Simulation summary

manganese telluride (MnTe) (space group P6₃/mmc), at 4 GPa
functional: DFT (r2SCAN)
average band velocity magnitude at EF: 3.896 10⁵ m/s
largest on-site spin moment: 3.878 Bohr magnetons
expt.: MnTe (P63/mmc): ordered moment = 4.62 μB (for Mn, at 2 K, by neutron diffraction, on a single crystal)

Pt₂NBr (space group P4̄m2), on the lattice of Pt2NI
functional: RPBE
average band velocity magnitude at EF: 1.920 10⁵ m/s

Zn₂HgSn intermetallic (space group Cm)
functional: vdW-DF2
remark: doubtful
average band velocity magnitude at EF: 9.452 10⁵ m/s

Ag₃In intermetallic (space group P3̄m1), +2.4% biaxial strain in the (0001) plane
functional: WC
remark: doubtful
average band velocity magnitude at EF: 10.96 10⁵ m/s

FeCoPdNi intermetallic (space group Pmmm)
functional: DFT (PBEsol)
remark: doubtful
average band velocity magnitude at EF: 3.554 10⁵ m/s

rock-salt AgF
functional: DFT (PBEsol)
average band velocity magnitude at EF: 2.144 10⁵ m/s

Ba (space group P6₃/mmc)
functional: DFT (PBE)
remark: doubtful
average band velocity magnitude at EF: 1.864 10⁵ m/s

In₂NP (space group P6̄m2)
functional: DFT (LDA)
average band velocity magnitude at EF: 2.259 10⁵ m/s

Ni₃Pt intermetallic (space group Pm3̄m), on the lattice of Ni3Fe
functional: DFT (r2SCAN)
remark: doubtful
average band velocity magnitude at EF: 2.851 10⁵ m/s
modulus of rigidity (Hill average): 135.1 GPa
polycrystalline Young's modulus (Hill): 358.9 GPa
c11: 466.7 GPa
c12: 288.1 GPa
c44: 178.3 GPa

TiRuNiAl intermetallic (space group P4mm)
functional: DFT (PBEsol)
remark: doubtful
average band velocity magnitude at EF: 3.537 10⁵ m/s

cadmium manganese oxide (CdMnO₂) (space group R3̄m), -2.4% biaxial strain in the (0001) plane
functional: AM05
average band velocity magnitude at EF: 2.389 10⁵ m/s
largest on-site spin moment: 4.074 Bohr magnetons

gold silver antimonide (AuAg₂Sb) (space group P3m1)
functional: DFT (PBE)
remark: doubtful
average band velocity magnitude at EF: 9.600 10⁵ m/s
product of resistivity and electron mean free path, averaged over directions: 9.901 10⁻¹⁶ Ω m²
c-axis resistivity scaling figure of merit (ρ0λ): 12.56 10⁻¹⁶ Ω m²

titanium niobium nitride (TiNbN₂) (space group P4/mmm), +1.6% biaxial strain in the (110) plane
functional: rSCAN
remark: doubtful
average band velocity magnitude at EF: 7.280 10⁵ m/s

palladium sulfide (PdS₂) (space group P3̄m1)
functional: DFT (PBE)
remark: doubtful
average band velocity magnitude at EF: 4.218 10⁵ m/s

S (space group Pm3̄m)
functional: DFT (LDA)
remark: doubtful
average band velocity magnitude at EF: 15.07 10⁵ m/s
modulus of rigidity (Hill average): 19.43 GPa
polycrystalline Young's modulus (Hill): 54.83 GPa
c11: 156.7 GPa
c12: 74.81 GPa
polycrystalline Poisson's ratio ν (Hill average): 0.410
expt.: S (Fddd): Young's modulus = 19.5 GPa; S (amorphous, glassy): shear modulus = 2.1 GPa (273 K), Poisson's ratio = 0.379 (273 K)

In₂NSb (space group R3m), -0.75% uniaxial strain along [11-20]
functional: DFT (PBE)
remark: doubtful
average band velocity magnitude at EF: 5.053 10⁵ m/s

CoAl₃ intermetallic (space group Pm3̄m), +2.4% uniaxial strain along [111]
functional: SCAN
remark: doubtful
average band velocity magnitude at EF: 5.841 10⁵ m/s

MnSnNSb (space group P3m1)
functional: DFT (PBE)
average band velocity magnitude at EF: 3.659 10⁵ m/s
largest on-site spin moment: 2.958 Bohr magnetons

hcp Mg (space group P6₃/mmc)
functional: RPBE
remark: doubtful
average band velocity magnitude at EF: 9.159 10⁵ m/s

HfN (space group P63/mmc), +1.2% uniaxial strain along [0001]
functional: DFT (PBEsol)
remark: doubtful
average band velocity magnitude at EF: 5.101 10⁵ m/s

Nb2CN (space group P3m1), -1.5% biaxial strain in the (0001) plane
functional: DFT (PBEsol)
remark: doubtful
average band velocity magnitude at EF: 3.462 10⁵ m/s
energy relative to the unstrained structure: 1.674 meV per atom

YAuOSe (space group R3m), on the lattice of YAgOSe
functional: DFT (PBEsol)
average band velocity magnitude at EF: 1.880 10⁵ m/s

zirconium selenide (ZrSe₂) (space group Fm3̄m)
functional: vdW-DF-cx
average band velocity magnitude at EF: 3.118 10⁵ m/s

CuIn (space group Pm-3m)
functional: PBE+D3(BJ)
remark: doubtful
average band velocity magnitude at EF: 11.21 10⁵ m/s